Calculations on Sn3PbSi (R3m) with r2SCAN+SOC yield a DOS near E_F (about ±0.2 eV) of 0.094 states/eV per atom. With HSE06, we obtain for tetragonal Cu3Ir (I4/mmm) a DOS near E_F (about ±0.2 eV) of 0.244 states/eV per atom, a mean magnitude of the group velocity on the Fermi surface of 3.074 10⁵ m/s, a Hill-averaged shear modulus G_H of 55.94 GPa, an E_Hill of 152.4 GPa, a second-order elastic constant C11 of 215.2 GPa and a second-order elastic constant C12 of 172.9 GPa. Calculations on monoclinic Al4Se3O2 (C2/m) with r²SCAN yield a DOS near E_F (about ±0.2 eV) of 0.194 states/eV per atom. Calculations on NiAs-type AlAs (ε_biax = -1.2% in the (0001) plane) with GGA-PBEsol yield a DOS near E_F (about ±0.2 eV) of 0.225 states/eV per atom, a mean magnitude of the group velocity on the Fermi surface of 6.214 10⁵ m/s, an energy difference ΔE with respect to the unstrained lattice of 2.125 meV atom⁻¹ and a mean biaxial stress (tension positive) of -1.823 GPa. Calculations on rhombohedral Ge3C (R3m) with GGA-PBEsol yield a DOS near E_F (about ±0.2 eV) of 0.161 states/eV per atom, a mean magnitude of the group velocity on the Fermi surface of 4.304 10⁵ m/s, a Hill-averaged shear modulus G_H of 49.06 GPa, an E_Hill of 124.7 GPa, a second-order elastic constant C11 of 138.6 GPa and a second-order elastic constant C12 of 57.81 GPa. Calculations on monoclinic Pt2CuAl5 (Pm) with SCAN yield a DOS near E_F (about ±0.2 eV) of 0.276 states/eV per atom. With r²SCAN, we obtain for tetragonal TaRuRh2 (P4/mmm) a DOS near E_F (about ±0.2 eV) of 0.741 states/eV per atom and a mean magnitude of the group velocity on the Fermi surface of 4.868 10⁵ m/s. With HSE06, we obtain for AlBAsSb (R3m) (at 8 GPa) a DOS near E_F (about ±0.2 eV) of 0.222 states/eV per atom and a mean magnitude of the group velocity on the Fermi surface of 11.96 10⁵ m/s. With HSE06, we obtain for hexagonal Ti4GaSn (P-6m2) (-4.5% biaxial strain parallel to (11-20), zero out-of-plane strain) a DOS near E_F (about ±0.2 eV) of 0.587 states/eV per atom, an energy difference ΔE with respect to the unstrained lattice of 75.04 meV atom⁻¹ and a mean biaxial stress (tension positive) of -17.59 GPa. Calculations on SnGe3Pb6 (I-4m2) with GGA-PBEsol yield a DOS near E_F (about ±0.2 eV) of 0.226 states/eV per atom, a Hill-averaged shear modulus G_H of 14.40 GPa, an E_Hill of 38.25 GPa, a second-order elastic constant C11 of 59.24 GPa, a second-order elastic constant C12 of 21.03 GPa and a second-order elastic constant C13 of 31.17 GPa. Calculations on hexagonal Nb4GeC2Sb (P-6m2) with vdW-DF-cx yield a DOS near E_F (about ±0.2 eV) of 0.529 states/eV per atom. Calculations on monoclinic ZnIn2O2Se2 (C2) with LDA yield a DOS near E_F (about ±0.2 eV) of 0.084 states/eV per atom. Calculations on trigonal TaSi2C3 (P3m1) (-1% [0001] uniaxial strain) with LDA+SOC yield a DOS near E_F (about ±0.2 eV) of 0.405 states/eV per atom. Calculations on cubic MgHfCoGa (F-43m) (in the unit cell of MgHfRhGa) with LDA yield a DOS near E_F (about ±0.2 eV) of 0.643 states/eV per atom, a mean magnitude of the group velocity on the Fermi surface of 3.069 10⁵ m/s and a maximum local spin moment of 0.000 Bohr magnetons. With rVV10, we obtain for monoclinic ZrVS4 (Cm) (in the unit cell of ZrMoS4) a DOS near E_F (about ±0.2 eV) of 0.418 states/eV per atom, a spin polarization near E_F of 75.79 % and a maximum local spin moment of 0.914 Bohr magnetons. Calculations on MgSc3C (Pm-3m) with GGA-PBEsol yield a DOS near E_F (about ±0.2 eV) of 1.309 states/eV per atom, a Hill-averaged shear modulus G_H of 49.08 GPa, an E_Hill of 124.3 GPa, a second-order elastic constant C11 of 133.9 GPa, a second-order elastic constant C12 of 66.15 GPa and a second-order elastic constant C44 of 62.93 GPa. With r²SCAN, we obtain for Hf2TiAl (P4/mmm) a DOS near E_F (about ±0.2 eV) of 0.882 states/eV per atom, a mean magnitude of the group velocity on the Fermi surface of 2.224 10⁵ m/s, a ħω_p (directional average) of 3.491 eV, a ħω_p,ab of 3.535 eV, a Drude plasma energy ħω_p along the c axis of 3.402 eV and a (ρλ)_avg over directions of 13.35 10⁻¹⁶ Ω m². Calculations on orthorhombic Co5Si (Cmmm) with GGA-PBEsol yield a DOS near E_F (about ±0.2 eV) of 1.207 states/eV per atom, a spin polarization near E_F of -36.42 %, a Hill-averaged shear modulus G_H of 103.4 GPa, an E_Hill of 270.0 GPa, a maximum local spin moment of 1.295 Bohr magnetons and an isotropic Poisson ratio (VRH) of 0.306. In experiments on unstrained BaMn2Sb2 (tetragonal ThCr2Si2-type, I4/mmm), the ordered moment is 3.83 μB (single crystal, for Mn, 6 K, single-crystal neutron diffraction). Calculations on tetragonal BaMn2Sb2 (I4/mmm) ([100] axis strained by +3%, remaining dimensions unchanged) with LDA (remark: not the ground state) yield a DOS near E_F (about ±0.2 eV) of 1.040 states/eV per atom, a spin polarization near E_F of -35.00 % and a maximum local spin moment of 3.218 Bohr magnetons. Experiment gives Fe3N (P6322) an ordered moment of 2 μB (powder, for Fe, SQUID magnetometry). With r²SCAN, we obtain for Fe3N (P6322) a DOS near E_F (about ±0.2 eV) of 0.596 states/eV per atom, a spin polarization near E_F of -25.92 % and a maximum local spin moment of 2.454 Bohr magnetons. Calculations on ZrV2S2Se4 (C2/m) with HSE06 yield a DOS near E_F (about ±0.2 eV) of 0.169 states/eV per atom, a spin polarization near E_F of 54.93 % and a maximum local spin moment of 1.288 Bohr magnetons. With AM05, we obtain for InGaSe2 (R3m) (on the lattice of InAlSe2) a DOS near E_F (about ±0.2 eV) of 0.167 states/eV per atom and a mean magnitude of the group velocity on the Fermi surface of 5.283 10⁵ m/s. With r²SCAN, we obtain for cubic TiV2Ru (F-43m) (at a pressure of 3 GPa) a DOS near E_F (about ±0.2 eV) of 1.118 states/eV per atom and a mean magnitude of the group velocity on the Fermi surface of 3.842 10⁵ m/s. With HSE06, we obtain for orthorhombic Hf2MgN (Cmcm) a DOS near E_F (about ±0.2 eV) of 0.374 states/eV per atom.